We ran DFT-r2SCAN on Tl2SnHg2Te4 in C2/m, No. 12 and found that its density is 7.857 g/cm³, its mean distance to the nearest neighbour is 3.024 Å, its lattice constant a is 16.82 Å, its lattice constant b is 4.582 Å, its lattice constant c is 8.398 Å and its β of the conventional cell is 110.0 °. We ran DFT-PBEsol on LiLaNCl in R3m and found that its density is 4.154 g/cm³, its mean distance to the nearest neighbour is 2.148 Å, its lattice constant a is 3.782 Å, its lattice constant c is 18.91 Å and its mean distance from the Cl site to its 3 nearest neighbours is 2.464 Å. We ran r2SCAN+rVV10 on magnesium molybdate in C2/c, No. 15 and found that its density is 4.388 g/cm³, its mean distance to the nearest neighbour is 1.835 Å, its lattice constant a is 6.279 Å, its lattice constant b is 12.01 Å, its lattice constant c is 4.829 Å and its β of the conventional cell is 130.0 °. We ran DFT-HSE06 on SrLiN in I4mm and found that its density is 3.776 g/cm³, its mean distance to the nearest neighbour is 2.054 Å, its lattice constant a is 3.744 Å, its lattice constant c is 6.810 Å and its mean distance from the Li site to its first shell of neighbours is 1.874 Å. When MgBiSbF8 in Cm, No. 8 is calculated with r2SCAN+D3(BJ), the density is 5.457 g/cm³, the mean distance to the nearest neighbour is 2.021 Å, the lattice constant a is 9.526 Å, the lattice constant b is 7.078 Å, the lattice constant c is 4.843 Å and the β of the conventional cell is 109.1 °. When TiNbAl4 in F-43m is calculated with DFT-PBEsol, the density is 4.404 g/cm³, the mean distance to the nearest neighbour is 2.693 Å, the lattice constant a is 7.212 Å and the mean distance from the Ti site to its 16 nearest neighbours is 3.023 Å. We ran r2SCAN+D3(BJ) on ZrTi3P2Se4 in Pm, No. 6 and found that its density is 5.144 g/cm³, its mean distance to the nearest neighbour is 2.526 Å, its lattice constant a is 6.175 Å, its lattice constant b is 3.568 Å, its lattice constant c is 9.210 Å and its β of the conventional cell is 102.9 °. When Au3GaBi2 in I4/mmm, No. 139 is calculated with DFT-r2SCAN, the density is 12.55 g/cm³, the mean distance to the nearest neighbour is 2.715 Å, the lattice constant a is 4.108 Å, the lattice constant c is 16.92 Å and the mean distance from the Ga site to its 6 nearest neighbours is 2.789 Å. We ran DFT-r2SCAN on CdGaSn2 in P4/mmm, No. 123 and found that its density is 7.317 g/cm³, its mean distance to the nearest neighbour is 3.137 Å, its lattice constant a is 3.366 Å, its lattice constant c is 8.405 Å and its mean distance from the Cd site to its 12 nearest neighbours is 3.292 Å. When Sc2PbHfO6 in R3, No. 146 is calculated with DFT-r2SCAN, the density is 7.290 g/cm³, the mean distance to the nearest neighbour is 2.099 Å, the lattice constant a is 5.549 Å, the lattice constant c is 14.65 Å and the mean distance from the Hf site to its 6 nearest neighbours is 2.107 Å. We ran DFT-HSE06 on CaH4Se2Br2 in C2/m and found that its density is 2.654 g/cm³, its mean distance to the nearest neighbour is 1.896 Å, its lattice constant a is 8.869 Å, its lattice constant b is 12.26 Å, its lattice constant c is 4.203 Å and its β of the conventional cell is 97.84 °. When KBaOH in P4/nmm, No. 129 is calculated with DFT-r2SCAN, the density is 3.641 g/cm³, the mean distance to the nearest neighbour is 2.395 Å, the lattice constant a is 4.212 Å, the lattice constant c is 9.944 Å and the mean distance from the K site to its 5 nearest neighbours is 2.478 Å. We ran DFT-r2SCAN on Ca4Cu4As2BiSb in Imm2, No. 44 and found that its density is 5.626 g/cm³, its mean distance to the nearest neighbour is 2.714 Å, its lattice constant a is 4.338 Å, its lattice constant b is 16.21 Å, its lattice constant c is 7.515 Å and its mean distance from Sb to its 3 nearest neighbours is 2.468 Å. We ran DFT-r2SCAN on molybdenum diarsenide in C2/m, No. 12 (starting from the C2 structure) and found that its density is 8.013 g/cm³, its mean distance to the nearest neighbour is 2.545 Å, its lattice constant a is 9.072 Å, its lattice constant b is 3.327 Å, its lattice constant c is 7.745 Å and its β of the conventional cell is 119.4 °. As measured, it has a = 9.064, b = 3.295, c = 7.715 Å (on the paper's own axes). We ran DFT-r2SCAN on ScSbO3 in C2/m, No. 12 and found that its density is 5.072 g/cm³, its mean distance to the nearest neighbour is 2.037 Å, its lattice constant a is 10.62 Å, its lattice constant b is 4.021 Å, its lattice constant c is 6.665 Å and its β of the conventional cell is 98.98 °. When Zr3AuAl3Si2 in P-62m, No. 189 is calculated with DFT-PBEsol, the density is 6.576 g/cm³, the mean distance to the nearest neighbour is 2.641 Å, the lattice constant a is 6.835 Å, the lattice constant c is 3.793 Å and the mean distance from the Au site to its 9 nearest neighbours is 2.662 Å. When La4O in Pm-3m, No. 221 ((110)-plane biaxial strain: -0.8%) is calculated with DFT-r2SCAN, the density is 6.832 g/cm³, the mean distance to the nearest neighbour is 2.799 Å, the shortest distance from O to its first shell of neighbours is 2.579 Å, the longest distance from O to its first shell of neighbours is 2.595 Å and the strain normal to the (110) plane is 0.487 %. When Cs2AgSb in Cmcm, No. 63 is calculated with DFT-HSE06, the density is 4.759 g/cm³, the mean distance to the nearest neighbour is 3.318 Å, the lattice constant a is 11.68 Å, the lattice constant b is 8.593 Å, the lattice constant c is 6.890 Å and the mean distance from Cs to its 15 nearest neighbours is 4.232 Å. When Al2Ga2N2PAs in Fmm2 is calculated with DFT-r2SCAN, the density is 4.363 g/cm³, the mean distance to the nearest neighbour is 2.082 Å, the lattice constant a is 7.034 Å, the lattice constant b is 7.155 Å, the lattice constant c is 9.901 Å and the mean distance from Ga to its 4 nearest neighbours is 2.194 Å. When As2STeSe in P2/m, No. 10 is calculated with r2SCAN+rVV10, the density is 5.388 g/cm³, the mean distance to the nearest neighbour is 2.641 Å, the lattice constant a is 6.585 Å, the lattice constant b is 3.813 Å, the lattice constant c is 9.728 Å and the β of the conventional cell is 101.4 °. When Ta2PdRh3Al2 in I4mm is calculated with DFT-r2SCAN, the density is 11.87 g/cm³, the mean distance to the nearest neighbour is 2.621 Å, the lattice constant a is 4.057 Å, the lattice constant c is 14.13 Å, the mean distance from Rh to its 13 nearest neighbours is 2.779 Å and the mean distance from Pd to its 13 nearest neighbours is 2.798 Å. When potassium thiogallate in I4/mcm, No. 140 is calculated with DFT-HSE06, the density is 3.031 g/cm³, the mean distance to the nearest neighbour is 2.514 Å, the lattice constant a is 7.781 Å, the lattice constant c is 6.259 Å and the mean distance from the S site to its 2 nearest neighbours is 2.309 Å. We ran DFT-HSE06 on Rb4AuCl3 in Pm-3m and found that its density is 3.439 g/cm³, its mean distance to the nearest neighbour is 3.389 Å, its lattice constant a is 6.779 Å and its mean distance from the Rb site to its 6 nearest neighbours is 3.389 Å. We ran DFT-r2SCAN on RbMgRhH6 in F-43m and found that its density is 3.494 g/cm³, its mean distance to the nearest neighbour is 1.877 Å, its lattice constant a is 7.464 Å and its mean distance from the Rb site to its 12 nearest neighbours is 2.647 Å. We ran DFT-r2SCAN on Fr2CsCuF6 in Fm-3m and found that its density is 6.020 g/cm³, its mean distance to the nearest neighbour is 2.283 Å, its lattice constant a is 9.415 Å and its mean distance from the Cu site to its 6 nearest neighbours is 1.900 Å. When CsNbO3 in R3m is calculated with DFT-HSE06, the density is 5.887 g/cm³, the mean distance to the nearest neighbour is 2.052 Å, the lattice constant a is 6.002 Å, the lattice constant c is 7.426 Å and the mean distance from the Cs site to its 12 nearest neighbours is 3.019 Å. We ran DFT-r2SCAN on Nb3Pd in Pm-3n, No. 223 and found that its density is 9.231 g/cm³, its mean distance to the nearest neighbour is 2.664 Å, its lattice constant a is 5.175 Å and its mean distance from the Nb site to its 14 nearest neighbours is 3.007 Å. We ran DFT-HSE06 on Rb2Na2TiTe4 in C222, No. 21 and found that its density is 3.357 g/cm³, its mean distance to the nearest neighbour is 2.974 Å, its lattice constant a is 7.153 Å, its lattice constant b is 14.86 Å, its lattice constant c is 7.214 Å and its mean distance from the Rb site to its 14 nearest neighbours is 4.312 Å. When CaInAlGe2 in P3m1, No. 156 is calculated with DFT-r2SCAN, the density is 4.647 g/cm³, the mean distance to the nearest neighbour is 2.718 Å, the lattice constant a is 4.316 Å, the lattice constant c is 7.245 Å and the mean distance from the Ca site to its 6 nearest neighbours is 3.079 Å. When Sc6CoPtCu4 in C2/m, No. 12 is calculated with DFT-PBEsol, the density is 6.584 g/cm³, the mean distance to the nearest neighbour is 2.734 Å, the lattice constant a is 9.063 Å, the lattice constant b is 6.381 Å, the lattice constant c is 7.152 Å and the β of the conventional cell is 108.4 °. When Pb3Mg2Se2Te3 in Imm2, No. 44 is calculated with DFT-r2SCAN, the density is 6.811 g/cm³, the mean distance to the nearest neighbour is 2.965 Å, the lattice constant a is 4.303 Å, the lattice constant b is 6.278 Å, the lattice constant c is 21.85 Å and the mean distance from the Mg site to its 6 nearest neighbours is 3.018 Å. We ran DFT-r2SCAN on NbW3Si8 in Pmmm, No. 47 and found that its density is 8.786 g/cm³, its mean distance to the nearest neighbour is 2.616 Å, its lattice constant a is 3.225 Å, its lattice constant b is 6.448 Å, its lattice constant c is 7.901 Å and its mean distance from the Nb site to its 10 nearest neighbours is 2.651 Å.